* FeSe in Fm-3m: PET-OMat-S (machine-learned potential) (remark: not the ground state) V/N 17.3 Å3/atom [experiment: FeSe (P4/nmm): volume 19.68 Å³/atom (293 K, diffraction)]